Computed values

## tetragonal GaTiO [P4/nmm]
rVV10 results
volume: 14.5 Å³ per atom

## monoclinic ordered Sn0.5Si0.125Ge0.375 [Cm], uniaxial [001] strain of +0.5%
GFN1-xTB (tight binding) results
remark: without LO-TO splitting
highest zone-center phonon frequency: 371 cm⁻¹

## TaPd2Ni [P4/mmm], -3.6% biaxial strain in the (001) plane, other dimensions held
HSE03 results
calculated band gap: 0.00 eV

## orthorhombic Rb2VCl3F [Immm], uniaxial [001] strain of +2.4%
PBEsol+U results
remark: not the ground state
largest spin moment on one atom: 2.705 μB

## tetragonal ScZr2MgN [P4/mmm]
HSE results
volume: 18.1 Å³ per atom

## rhombohedral ordered Rb0.5Na0.5Br [R-3m]
HSE results
mean electron effective mass: 0.36 electron masses

## hexagonal AgAuAl2O4 [P-6m2], uniaxial strain ∥ [0001]: +3%, transverse dimensions constant
PBEsol+D3 results
calculated band gap: 0.32 eV

## monoclinic PtTeBr2 [P21/m]
r2SCAN+rVV10 results
volume: 28.6 Å³ per atom

## In3Al2P3Sb2 [R3m], +0.75% shear strain between [11-20] and [0001]
HSE12+SOC results
calculated smallest direct gap: 0.215 eV
energy relative to the unstrained cell: 0.145 meV/atom
shear stress: 0.232 GPa

## TlMgAlCl6 [P312]
r2SCAN+SOC results
mean electron effective mass: 1.05 electron masses

## monoclinic InAl6P4Sb3 [Cm]
HSE results
volume: 24.5 Å³ per atom

## KGeP [R3m]
WC results
remark: doubtful: it includes the strain energy of another functional's geometry
formation energy: -0.31 eV per atom

## orthorhombic NbW2Mo9 [Immm]
r²SCAN results
volume: 15.9 Å³ per atom

## tetragonal Ca2AgAlTe4 [I-42m]
r²SCAN results
volume: 37.3 Å³ per atom

## C40 VSi2 [P6222], +2% biaxial strain in the (11-20) plane, other dimensions held
SCAN results
density of states within about 0.2 eV of the Fermi level: 0.564 states/eV per atom
energy relative to the unstrained cell: 15.65 meV/atom
mean in-plane stress, positive in tension: 9.390 GPa

## SrZnO2 [Cmcm]
HSE results
calculated band gap: 3.72 eV
measured: SrZnO2 (Pnma): band gap 3.95 eV (nanostructure, optical absorption edge)

## Sr4NBiO [I4mm]
HSE results
calculated smallest direct gap: 0.935 eV

## Fr2RhF5 [P4/mmm], -3% biaxial strain in the (001) plane, other dimensions held
r²SCAN results
net magnetic moment: 0.00 μB per atom

## rhombohedral ordered In0.25Al0.75P0.5Sb0.5 [R3m], under biaxial strain of +1.5% in the (0001) plane, other dimensions fixed
r2SCAN0 results
calculated band gap: 1.97 eV

## FrScTe2 [P63/mmc]
HSE12s results
calculated smallest direct gap: 1.978 eV

## rhombohedral ordered In0.5Ga0.5S [R3m], uniaxial [0001] strain of -0.5%
PET-OMat-S+D3(BJ) (machine-learned potential) results
lowest optical phonon at the zone centre (negative if imaginary): 21.30 cm⁻¹

## PtRh2Al4 [Cmmm]
PET-OMat-S (machine-learned potential) results
formation energy: -0.95 eV per atom

## trigonal CaSnF6 [P312], at 4 GPa
LDA results
static dielectric constant: 6.9

## tetragonal TiNb2Si2 [P4/mbm]
BLYP results
volume: 16.4 Å³ per atom